## Ge₄Ta₃Zr₂ in P2₁/c, monoclinic, (102̄) facet
r2SCAN results
WF: 3.72 eV

## Ge₂Hf₃Ni₄Si₂ in Immm, orthorhombic
r2SCAN results
mean atomic volume: 14.2 A^3/atom

## Mg4Ti5NbO16 in P1
r2SCAN results
formation energy from the elements: -3.14 eV atom⁻¹

## CSeTi₂ in P6₃/mmc, hexagonal, (0001) facet
r2SCAN results
remark: on (0001), next to Ti
H₂ dissociation barrier relative to the adsorbed molecule at the r2SCAN level: 0.16 eV
energy of the H₂ dissociation transition state with the r2SCAN functional: -0.10 eV

## ClDyO₃Ti in C2/m, monoclinic
HSE06 results
remark: 4f levels left out
calculated bandgap energy: 4.97 eV

## CsCu5S3 in Pmma
DD-r²SCANH with spin-orbit coupling results
minimum direct energy gap less the fundamental gap with the dielectric-dependent hybrid DD-r²SCANH: 0.03 eV

## In₂SeTe in P6̄m2, hexagonal, start: HSE06
G0W0 from HSE06 (with r²SCAN's spin-orbit coupling added) results
lowest direct QP gap from one-shot GW on HSE06 with spin-orbit interaction included: 0.95 eV
smallest vertical gap relative to the band gap Eg, both from HSE06-based G₀W₀ with spin-orbit effects included: 0.00 eV

## Sc₅Te₂ in P1̄, triclinic, ISPIN = 1
r2SCAN results
mass per unit volume: 4.65 g/cm^3
cohesion energy: 4.20 eV atom⁻¹
Fermi-level density of states: 0.708 per eV per atom

## Ag₅InMg₄ in P4/mmm, tetragonal, (001) facet
r2SCAN results
E_surf: 0.93 J/m²

## MoTe₂ (molybdenum ditelluride) in P6₃/mmc, hexagonal
HSE06+D3 results
calculated bandgap energy: 0.88 eV
experiment: band gap = 1.0 eV (2H)

## Be (beryllium) in P6₃/mmc, hexagonal
r²SCAN+rVV10 results
mean atomic volume: 7.9 A^3/atom
experiment: volume = 8.11 Å³/atom (diffraction)

## Al₂S₁₄SiY₆ in P3, trigonal
r²SCAN+U, at the ground state's structure results
estimated energy separation from the Ce³⁺ 5d state to the conduction band minimum: 0.46 eV

## AgHoTe₂ in P4̄2₁m, tetragonal, (001) facet
the study of adsorption in HSE06+D4 (starting from r²SCAN's structures) results
adsorption energy E_ads of CO calculated using HSE06 with the D4 dispersion correction: -0.61 eV

## CuHg₂InSe₄ in I4̄2m, tetragonal
r2SCAN results
mass per unit volume: 6.90 g/cm^3
formation energy ΔEcp relative to the most competing phases: 2 meV/atom
cohesion energy: 2.57 eV atom⁻¹
Fermi-level density of states: 0.01 per eV per atom

## MgHgTe2 in R3m, Rb on Mg's site
r²SCAN+rVV10, against HSE06's band edges results
acceptor CTL w.r.t. VBM: 0.39 eV
trap depth of the deepest defect level, relative to the nearest band edge: 0.39 eV
defect emission peak energy: 0.31 eV
classical carrier capture barrier ΔEb: 0.07 eV

## OsSb₃₂Sm₁₆Zn₇ in I4̄2m, tetragonal
r²SCAN+rVV10 results
shear modulus: 35 GPa
Young's modulus: 89 GPa

## N₅ScTi₄ in Immm, orthorhombic
r2SCAN results
formation energy from the elements: -1.98 eV atom⁻¹

## kyawthuite (bismuth antimonate)
HSE06 results
formation energy from the elements: -1.34 eV atom⁻¹

## Na2UGeO6 in P42/m
HSE06 results
mean atomic volume: 14.1 A^3/atom

## Mg3MoO6 in R3, (10-14) surface
r2SCAN results
remark: may be polar
E_surf: 1.18 J/m²

## ErCu4Al in P-6m2
r2SCAN results
remark: 4f levels left out
calculated bandgap energy: 0.00 eV

## La2Rh7 in R-3m
r2SCAN results
formation energy from the elements: -0.48 eV atom⁻¹

## AgAs₂Er in P4/nmm, tetragonal
r²SCAN+rVV10 results
mass per unit volume: 8.94 g/cm^3
formation energy ΔEcp relative to the most competing phases: 40 meV/atom
Fermi-level density of states: 0.19 per eV per atom

## N₄TaTi₄ in I4/m, tetragonal, Asᵢ defect
r2SCAN results
As–host binding energy for a single guest atom: -2.98 eV
change in cell volume induced by one extra arsenic atom: 14.9 Å^3
M_tot(host cell + one As atom) − M_tot(host cell): 0.00 μB

## AgAuCd₂ in Fm3̄m, cubic, (110) facet
r2SCAN results
E_ads(H) from r2SCAN: 0.21 eV
ΔE_OOH* (r2SCAN): 3.452 eV
r²SCAN adsorption energy difference ΔE_H − ΔE_OOH: -3.24 eV

## B2 MgAu in Pm-3m
r2SCAN results
average formation energy E_f for a vacancy set: 0.81 eV

## PtSi₆₄ in R3̄m, rhombohedral, Feᵢ defect
the study of a defect in HSE06 (with r²SCAN's lattice and size correction) results
EC − ED (HSE06): 0.60 eV
ionisation energy of the defect's deepest level with respect to the nearer band edge (HSE06): 0.24 eV

## Pd₇RhSb₁₆Sm₈ in I4̄m2, tetragonal
PBEsol results
formation energy from the elements: -0.86 eV atom⁻¹

## STeZn₂ in Cm, monoclinic, (010) facet
r2SCAN results
E_surf: 0.33 J/m²

## BaLa₂O₅Zn in I4/mcm, tetragonal
HSE06 results
calculated Eg (direct): 4.91 eV

## LiS₂Tb in R3̄m, rhombohedral
rev-vdW-DF2 results
mass per unit volume: 4.73 g/cm^3
formation energy ΔEcp relative to the most competing phases: -27 meV/atom

## Ca2Pd2Cd in Immm, neutral Ca vacancy
r2SCAN results
ΔM_tot per vacancy: 0.00 μB